First-principles data

Calculations on IrCo5 in Amm2 (+1% biaxial strain in the (100) plane) with PBE yield a lattice constant a of 4.070 Å, a lattice constant b of 2.603 Å, a lattice constant c of 13.29 Å, a density of 11.49 g/cm³, a mean distance to the nearest neighbour of 2.504 Å and a shortest distance from Co to its first shell of neighbours of 2.479 Å.
With PBE, we obtain for Sc2InGa2N5 in R-3m (+1.5% biaxial strain in the (0001) plane) a lattice constant a of 3.210 Å, a lattice constant c of 38.14 Å, a density of 6.062 g/cm³, a mean distance to the nearest neighbour of 2.228 Å, a shortest distance from In to its first shell of neighbours of 2.337 Å and a longest distance from In to its first shell of neighbours of 2.337 Å.
With PBE+D3(BJ), we obtain for Bi1 S4 V1 in P2/m, monoclinic (+1% biaxial strain in the (100) plane) a lattice constant a of 5.217 Å, a lattice constant b of 3.543 Å, a lattice constant c of 6.651 Å, a density of 5.253 g/cm³, a mean distance to the nearest neighbour of 2.424 Å and a shortest distance from S to its first shell of neighbours of 2.333 Å.
With PBE+U, we obtain for Y2Mn2O7 in Fd-3m a lattice constant a of 10.02 Å. Measurements on it find a = 9.902 Å (pyrochlore, 300 K, powder diffraction).
With PBE, we obtain for Mo1 N2 W1 in P3m1, trigonal (+1.2% biaxial strain in the (0001) plane) a lattice constant a of 2.970 Å, a lattice constant c of 18.89 Å, a density of 10.62 g/cm³, a mean distance to the nearest neighbour of 1.989 Å, a shortest distance from Mo to its first shell of neighbours of 1.978 Å and a longest distance from Mo to its first shell of neighbours of 2.065 Å.
Calculations on 1T-platinum(IV) selenide in P-3m1, trigonal (-1.5% biaxial strain in the (0001) plane) with PBE+D3(BJ) yield a lattice constant a of 3.715 Å, a lattice constant c of 4.923 Å, a density of 9.963 g/cm³, a mean distance to the nearest neighbour of 2.515 Å, a shortest distance from Pt to its first shell of neighbours of 2.515 Å and a longest distance from Pt to its first shell of neighbours of 2.515 Å. In experiments on unstrained PtSe2 (P-3m1), the density is 9.53 g/cm³. In experiments on unstrained PtSe2 (trigonal, C6, P-3m1), a = 3.724, c = 5.062 Å.
With PBE+U, we obtain for Ba4 Co6 Mo1 O16 in Fmm2, orthorhombic a lattice constant a of 14.11 Å, a lattice constant b of 14.12 Å and a lattice constant c of 9.997 Å.
Calculations on CdHgO2 in P4/mmm (-1.5% biaxial strain in the (001) plane) with PBE yield a lattice constant a of 3.392 Å, a lattice constant c of 4.963 Å, a density of 10.04 g/cm³, a mean distance to the nearest neighbour of 2.398 Å, a shortest distance from Cd to its first shell of neighbours of 2.398 Å and a longest distance from Cd to its first shell of neighbours of 2.481 Å.
Calculations on Ba3 Fe1 In1 O6 in R-3c, rhombohedral with PBE+U yield a lattice constant a of 10.36 Å and a lattice constant c of 11.53 Å.
Calculations on TiSnO4 in P63mc with PBEsol yield a lattice constant a of 6.088 Å, a lattice constant c of 9.933 Å, a density of 2.402 g/cm³ and a mean distance to the nearest neighbour of 1.819 Å.
Calculations on As1 Bi1 F12 Li2 in P-1, triclinic with PBE yield a lattice constant a of 5.279 Å, a lattice constant b of 5.495 Å, a lattice constant c of 9.159 Å, a density of 3.934 g/cm³, a mean distance to the nearest neighbour of 1.915 Å and a shortest distance from Li to its first shell of neighbours of 2.008 Å.
Calculations on Ga3 In3 S2 Se4 in Cm, monoclinic (-2.25% biaxial strain in the (001) plane) with PBE+D3(BJ) yield a lattice constant a of 15.95 Å, a lattice constant b of 3.753 Å, a lattice constant c of 11.91 Å, a density of 5.198 g/cm³, a mean distance to the nearest neighbour of 2.496 Å and a shortest distance from Se to its first shell of neighbours of 2.481 Å.